DFT results

We ran r2SCAN on MgZnPt3Si (R3m) and found that its volume is 15.7 Å³/atom.
We ran r2SCAN on a neutral vacancy on the P sublattice (site 1 of 6) in In2GaP3 (Cm) (36-atom cell) and found that its mean outward shift of the defect site's first shell of neighbours is -0.046 Å and its largest shift of a host atom is 0.791 Å.
Experimentally, MgSiP2 (I-42d) has a band gap of 2.34 eV (chalcopyrite, UV-vis-NIR transmittance). When chalcopyrite MgSiP2 is calculated with M06-2X, the theoretical widest gap near the Fermi level is 3.939 eV and the theoretical gap between filled and empty levels is 3.939 eV.
When the (10-10) face of TiRhP (P-62m) (10.8 Å film) is calculated with HSEsol, the density of states within about 0.2 eV of the Fermi level is 0.462 states/eV per atom.
When the (101) surface of L10 VIr (P4/mmm) (8.7 Å film) is calculated with LDA, the density of states within about 0.2 eV of the Fermi level is 0.974 states/eV per atom.
We ran HSE06 on P at the S position in KMgCuS2 (P-1) (1 in 12) and found that its theoretical widest gap near the Fermi level is 1.949 eV, its theoretical gap between filled and empty levels is 1.208 eV, its net spin moment of the cell is 1 μB and its largest spin moment on one atom is 0.260 μB.
We ran PBEsol on Cd at the Na position in ordered K1.5Na0.5CuAs (Pm) (1 in 4) and found that its theoretical widest gap near the Fermi level is 0.396 eV and its theoretical gap between filled and empty levels is 0.000 eV.
When Te at the I position in H4NI (P4/nmm) (1 in 8) is calculated with DD-r²SCANH (remark: doubtful), the theoretical widest gap near the Fermi level is 2.580 eV.
We ran r2SCAN on Sn at the Sb position in MgCuSb (Cmc21) (1 in 8) and found that its substitution energy is 0.32 eV.
We ran HSE06 on the (11-20) surface of Cd3HgTe4 (P3m1) (4.6 Å film) and found that its surface energy is 0.15 J/m2.
When the (10-10) face of CoNiW2P4 (P-3m1) (8.6 Å film) is calculated with PBEsol, the density of states within about 0.2 eV of the Fermi level is 0.530 states/eV per atom.
We ran PBEsol on N at the O position in matlockite-type EuOCl (1 in 8) and found that its lattice constant a is 3.914 Å, its lattice constant c is 6.731 Å, its mean distance from the doped site to its 4 nearest neighbours is 2.299 Å and its change in volume per atom is 0.193 %.
We ran LDA on the (11-20) face of Y2SnN (P63/mmc) (8.7 Å film) and found that its work function is 3.12 eV.
We ran HSE06 on the (110) face of Ba2LaAu (P4mm) (13.8 Å film) and found that its work function is 2.33 eV.
We ran SevenNet-0 (machine-learned potential) on the neutral N interstitial in WRu2Ni (P4/mmm) (32-atom cell, from the pure elements) and found that its formation energy is 0.46 eV.
We ran HLE16 on O at the C position in wurtzite SiC (1 in 18) and found that its onset of strong absorption (10 per μm) is 1.274 eV, its reflectance at 589 nm is 18.38 %, its refractive index at 589 nm is 2.480, its extinction coefficient at 589 nm is 0.208, its refractive index at 193 nm is 3.928 and its extinction coefficient at 193 nm is 1.386.
When NbIrZn (P-62m) is calculated with HSE12s, the density of states within about 0.4 eV of the Fermi level is 0.594 states/eV per atom.
We ran PET-MAD-S 1.6 (machine-learned potential) on a neutral vacancy on the S sublattice (site 1 of 4) in TaNb2MoS8 (Pmm2) (24-atom cell, from the pure elements) (remark: doubtful: it includes the strain energy of another functional's geometry) and found that its formation energy is 3.31 eV.
We ran PBEsol on Mo substituting for Cr in CrAuSe4 (P2/m) (1 in 4) and found that its density of states within about 0.4 eV of the Fermi level is 0.348 states/eV per atom, its spin polarisation near the Fermi level is 0.84 %, its net spin moment of the cell is 1.97 μB and its largest spin moment on one atom is 2.673 μB.
When SrCa2Ir (Cmcm) is calculated with LDA, the density of states within about 0.2 eV of the Fermi level is 0.565 states/eV per atom.
We ran HISS on the (010) surface of CuAlSeTe (Cc) (12.2 Å film) (remark: doubtful: it includes the strain energy of another functional's geometry) and found that its surface energy is 0.43 J/m2.
When a two-dimensional (2D) nanosheet of ordered Hf0.5Zr0.5STe (Cm) (1 layer) is calculated with HISS, the electron affinity is 4.85 eV.
When Cl at the F position (site 2 of 6) in BaRh2F12 (P-1) (1 in 24) is calculated with HISS, the theoretical gap between filled and empty levels is 1.825 eV, the net spin moment of the cell is 8 μB and the largest spin moment on one atom is 1.235 μB.
When a neutral Ta vacancy in FeTa2O6 (C2/m) (36-atom cell, from the pure elements) is calculated with PBEsol (remark: doubtful), the formation energy is 6.80 eV.